| compound | symmetry | theory | calculated Eg [eV] | experiment |
|---|---|---|---|---|
| Li2O | Pn-3m | GW (G0W0 from PBEsol) | 4.44 | Li2O (Fm-3m): optical gap 6.6 eV (optical absorption) |